LiInO$_{2}$ (lithium indium oxide) in P4$_{1}$2$_{1}$2, #92
functional: HSE06@PBE
computed smallest valence-to-conduction band gap at the same k-point: 3.196 eV

In$_{2}$GaAlS$_{6}$ (indium gallium aluminum sulfide) in R3, #146
functional: GGA-PBEsol
E$_{f}$: -0.7 eV per atom

MoSeTe in P$\bar{6}$m2, #187, ordered, space group P$\bar{6}$m2, 7% unlike pairs
functional: PBE+D3(BJ)
average volume per atom: 22 Å3/atom

Sn$_{5}$Se$_{6}$Te$_{4}$ in P3m1, #156
functional: rev-vdW-DF2
E$_{f}$: -0.2 eV per atom

ZnGe$_{2}$SiO$_{5}$ in P3m1, #156
functional: rVV10
mass density: 4.414 g cm⁻³
average nearest-neighbor distance: 1.941 angstrom
cell parameter a: 2.990 angstrom
lattice constant c: 15.49 angstrom
average of the 6 shortest interatomic distances from the Si site: 1.920 angstrom

InGa2P3 in I-4m2
functional: r²SCAN+D3(BJ)
hole effective mass m$_{h}$* harmonically averaged over directions: 0.224 mₑ

Sc$_{2}$Ge$_{2}$O$_{5}$ in P$\bar{3}$m1, #164
functional: PBEsol0
computed VBM–CBM gap: 2.4 eV

PdAu$_{7}$ intermetallic in Fm$\bar{3}$m, #225
functional: DFT-LDA
remark: without LO-TO splitting
highest Γ-point phonon frequency: 185 cm-1

Sc$_{2}$Ge$_{2}$Te$_{5}$ in P$\bar{3}$m1, #164, +1% strain applied along the [1$\bar{1}$00] axis
functional: DFT-LDA
remark: doubtful: it includes the strain energy of another functional's geometry
energy relative to the unstrained structure: 3.070 meV per atom

Ta5Fe4P4 in I4/m
functional: GGA-PBE
average volume per atom: 13 Å3/atom

Mo$_{2}$CoNiSi$_{2}$ (molybdenum cobalt nickel silicide) in R$\bar{3}$m, #166
functional: PET-OMat-S (machine-learned potential)
E$_{f}$: 0.1 eV per atom

GaAl$_{2}$Sb$_{3}$ (gallium aluminum antimonide) in I$\bar{4}$m2, #119, -1% strain applied along the [001] axis
functional: MACE-MPA-0 (machine-learned potential)
energy relative to the unstrained structure: 0.418 meV per atom
uniaxial stress σ (positive in tension): -0.445 GPa

WMo$_{7}$ intermetallic in P2/m, #10
functional: GGA-PBE
remark: doubtful: it includes the strain energy of another functional's geometry
E$_{f}$: 0.0 eV per atom

CdHgBeTe$_{3}$ (cadmium mercury beryllium telluride) in P3m1, #156, +1.5% strain along the [1$\bar{1}$00] axis, no transverse cell relaxation
functional: RPBE
computed VBM–CBM gap: 0.6 eV

LaCoP3 in C2/m
functional: GGA-PBEsol
E$_{f}$: -0.5 eV per atom

pyrargyrite Ag$_{3}$SbS$_{3}$, (0001) biaxial strain, ε = -1.6%
functional: GGA-PBEsol
cell parameter a: 10.47 angstrom
lattice constant c: 9.370 angstrom
mass density: 6.069 g cm⁻³
average nearest-neighbor distance: 2.414 angstrom
min. Sb–1NN distance: 2.503 angstrom
first-shell Sb bond distance (max.): 2.503 angstrom
measured: unstrained Ag3SbS3 (R3c): a = 11.052, c = 8.718 Å (299 K, powder XRD); unstrained Ag3SbS3 (pyrargyrite, R3c): density = 5.76 g/cm³ (natural mineral, specific gravity)

Pb$_{2}$Ge$_{2}$Se$_{3}$Te$_{3}$ in Cm, #8, +3% strain applied along the [010] axis
functional: DFT-LDA
first-shell Te bond distance (max.): 3.235 angstrom
⟨ε$_{⊥}$⟩: -1.288 %

Cu$_{2}$NbN$_{2}$Br in P$\bar{6}$m2, #187, (10$\bar{1}$0) biaxial strain, ε = +1.5%
functional: DFT-LDA
average DOS within approximately ±0.2 eV of the Fermi level: 0.719 states/eV per atom
energy relative to the unstrained structure: 5.183 meV per atom
average in-plane stress (tensile positive): 4.336 GPa

Sr2Br3I in P-6m2
functional: GGA-PBEsol
hole effective mass m$_{h}$* harmonically averaged over directions: 2.743 mₑ

BaNi$_{2}$GaSi (barium nickel gallium silicide) in I4mm, #107
functional: MACE-MPA-0 (machine-learned potential)
lowest Γ-point phonon frequency excluding acoustic modes (imaginary reported as negative): 44.49 cm-1

Mg$_{2}$SnSiN$_{4}$ in I$\bar{4}$, #82
functional: PET-OMat-S+D3(BJ) (machine-learned potential)
average volume per atom: 12 Å3/atom

PtCoSi (platinum cobalt silicide) in F$\bar{4}$3m, #216
functional: r²SCAN
average DOS within approximately ±0.2 eV of the Fermi level: 0.438 states/eV per atom
mean Fermi velocity ⟨v$_{F}$⟩: 6.623 10⁵ m/s

LiAlPI in P6$_{3}$mc, #186, (0001) biaxial strain, ε = -1%
functional: PBE+D3
remark: doubtful
average DOS within approximately ±0.2 eV of the Fermi level: 0.151 states/eV per atom

Ag$_{2}$Co$_{2}$AlGaO$_{6}$ in Pmm2, #25
functional: GGA-PBEsol
remark: not the ground state
net magnetization: 0.5 μB per atom